Computed values

Nb2Cu3O8 (P-1), Rh substituting for Nb, sublattice concentration 1/4
functional: DFT (r2SCAN)
remark: not the ground state; doubtful
lattice constant a: 5.172 Å
lattice constant b: 5.410 Å
lattice constant c: 5.972 Å
mean distance from the doped site to its 6 nearest neighbours: 1.989 Å
change in volume per atom: -1.903 %

GaInS2 (P63mc), sheet, 1 ML
functional: vdW-DF-cx
remark: doubtful
electron affinity: 4.32 eV

WIr2Ga (P4/mmm), (110) surface, 10.0 Å film
functional: DFT (r2SCAN)
surface energy: 2.66 J/m2

Al4YMg(100) surface (Immm), slab thickness = 11.2 Å
functional: DFT (r2SCAN)
mean distance to the nearest neighbour: 2.791 Å
distance between the film's outermost nuclei: 9.206 Å
shortest distance between two atoms: 2.658 Å

CuY3Mg3Si2 (P-62m)
functional: SOGGA
remark: doubtful: it includes the strain energy of another functional's geometry
formation energy: -0.55 eV/atom

rhombohedral LaAlO3 (R-3c), Zn substituting for Al, 1 in 14
functional: hybrid DFT (HSE06)
calculated widest gap near the Fermi level: 4.934 eV
calculated gap between filled and empty levels: 0.379 eV
net spin moment of the cell: 1 μB
largest spin moment on one atom: 0.125 μB
observed: undoped LaAlO3 (R-3c): band gap 5.6 eV (single crystal, optical measurement)

Ga3N2As (P63mc), Mg substituting for Ga (next to 4 N), 1 in 24
functional: N12
remark: doubtful: it includes the strain energy of another functional's geometry
substitution energy: -1.62 eV

Ti3Mo2Zn (P4/mmm), (101) surface, 9.0 Å film
functional: AM05
remark: doubtful: the average over energy may be far from the value at the Fermi level itself, and can even change the other way
density of states within about 0.2 eV of the Fermi level: 1.114 states/eV per atom

MoF5 (C2/c), neutral F monovacancy (site 2 of 3), 36-atom supercell
functional: r2SCAN+rVV10
net spin moment of the cell: 7 μB

Al2SrAs2 (P63/mmc)
functional: DFT (PBEsol)
remark: without LO-TO splitting
highest zone-center phonon frequency: 414 cm-1

In4Cu2Au, (100) film, around 11 Å in thickness, indices relative to the ordered structure's axes, outermost In exchanged for Sn
functional: vdW-DF2
density of states within about 0.2 eV of the Fermi level: 0.438 states/eV per atom

MgGaNO (Pca21), (100) surface, 11.2 Å film
functional: DFT-LDA
ionization energy: 5.31 eV

In4PdSr (P21/m), Ag substituting for Pd, sublattice concentration 1/4
functional: r2SCAN+rVV10
remark: doubtful
substitution energy: 1.15 eV

PdNi3Y4As4 (Pmm2)
functional: SevenNet-l3i5 (machine-learned potential)
volume: 19.1 Å³/atom

Zn4Ba3Ge2(010) surface (C2/m), slab thickness = 8.8 Å
functional: PET-OMAD-S (machine-learned potential)
surface energy: 0.69 J/m2

BaPdNiZn (R3m), (11-20) surface, 6.5 Å film
functional: r2SCAN+rVV10
surface energy: 1.11 J/m2

YNiAu (P21/c), (001) surface, 3.4 Å film
functional: hybrid DFT (HSE06)
calculated band gap: 0.00 eV

NiPt2W, (100) film, ~10 Å slab cut parallel to {110} of the tetragonal parent structure, with Mn occupying the outermost Ni sites
functional: PBEsol+DMFT
calculated band gap: 0.00 eV

BeZnTe2 (P3m1), neutral Te-on-Zn antisite, 36-atom cell, from the pure elements
functional: MS-B86bl
remark: doubtful: it includes the strain energy of another functional's geometry
formation energy: 2.99 eV

In2Sn5 (Immm)
functional: GAM
density of states within about 0.2 eV of the Fermi level: 0.491 states/eV per atom

Ca4GeS5 (I4)
functional: PET-OMAD-S (machine-learned potential)
shear modulus (Hill average): 37.01 GPa
Young's modulus (Hill average): 91.28 GPa
elastic constant C11: 125.1 GPa
elastic constant C12: 29.43 GPa
elastic constant C13: 19.43 GPa
elastic constant C33: 126.9 GPa

SnVTi2(110) surface (P4/mmm), slab thickness = 9.3 Å
functional: hybrid DFT (HSE06)
remark: doubtful: it includes the strain energy of another functional's geometry
surface energy: 1.81 J/m2

TiAu9 (C2/m), neutral Ti-on-Au antisite (site 2 of 5), 30-atom cell
functional: DFT (r2SCAN)
density of states within about 0.4 eV of the Fermi level: 0.450 states/eV per atom

In8Se5S3 (Cm)
functional: HSE06+D3
volume: 29.1 Å³/atom